formula & space group & case & expt. & method & result \\
\hline
Li$_{2}$MgSnSe$_{4}$ & #121 & - & - & r2SCAN+rVV10 & ground-state exciton binding energy including lattice screening 0.0637 eV; radius of the lowest excitonic state with phonon screening 15.7 Å; relative reduction in binding energy of the lowest exciton (direct or indirect) due to ionic screening 38 %; phonon energy ħω below which 90% of the lattice screening arises 48 meV \\
SnS & #11 & - & SnS (Pnma): electronic permittivity = 14 (single crystal, along c, 300 K, oscillator fit to polarised far-infrared reflectivity) & r²SCAN & electronic dielectric permittivity ε$_{el}$ (r2SCAN meta-GGA) 15.90 \\
TlAuCl$_{4}$ & #12 & - & - & r2SCAN+rVV10 & formation energy per atom -0.73 eV atom⁻¹ \\
AgAl$_{2}$AsSe$_{2}$ & #119 & - & - & r2SCAN+rVV10 & mean atomic volume 23.8 Å³ per atom \\
Ca$_{4}$Al$_{4}$Si$_{4}$H$_{3}$ & #156 & - & - & r²SCAN & net magnetization 0.06 μB per atom \\
AcRhH$_{3}$ & #221 & - & - & anisotropic Eliashberg theory in PBEsol & anisotropic Eliashberg T$_{c}$ 3.5 K \\
SrAl$_{2}$H$_{2}$ & #164 & - & - & phonons alone in PBEsol, at 300 K & electron mean free path λ (300 K) 41.2 nm \\
cubic perovskite RbPbCl3 & Pm-3m & - & - & r2SCAN+rVV10 & net magnetization 0.00 μB per atom \\
LaPt$_{3}$ & #221 & compare: elements & volume = 16.91 Å³/atom (diffraction) & RPBE & volume V from the Hammer–Hansen–Nørskov functional (RPBE) 19.44 Å³ per atom; RPBE enthalpy of formation ΔH$_{f}$ at 0 K -0.824 eV atom⁻¹ \\
Ca4Al3B3O13 & P-43n & - & - & a learned potential, on a structure that the potential relaxed and DFT didn't & V$_{MLIP}$ (MLIP-relaxed geometry, not DFT-relaxed) 12.69 Å³ per atom; MLFF formation energy E$_{form}$ of the MLFF-optimised structure without DFT re-optimisation -3.194 eV atom⁻¹; MLP-predicted formation energy with respect to competing phases for a structure relaxed by the MLP only, without DFT 124 meV/atom \\
Li3NbO4 & Pmn21 & - & - & r²SCAN & calculated density 3.31 g/cm3; formation energy with respect to competing phases 21 meV/atom; E$_{coh}$ per atom 5.42 eV atom⁻¹ \\
rock-salt CoO & Fm-3m & - & formation enthalpy = -237.9 kJ/mol (cubic, 298.15 K) & r2SCAN+U & formation energy per atom -1.23 eV atom⁻¹ \\
Be3As2 & Pn-3m & - & - & r2SCAN+rVV10 & calculated Kane energy E$_{P}$ of the lowest direct interband transition 0.70 eV \\
Li$_{2}$BiO$_{2}$(OH) & #6 & - & - & r2SCAN+D4 & minimum VB1–VB2 splitting over states near the VBM 1.16 eV; m$_{h}$* along the lightest direction 0.39 m_0; largest principal effective mass of holes 28.18 m_0; splitting between the top two valence bands at the VBM 1.32 eV; mean valence-band hole mass parallel to the layers 0.52 m_0 \\
Mg$_{6}$HgCd$_{2}$ & #189 & - & - & r²SCAN & mean atomic volume 21.4 Å³ per atom \\
Na$_{2}$Cu$_{2}$S$_{2}$Br & #166 & - & - & r2SCAN+rVV10 & net magnetization 0.00 μB per atom \\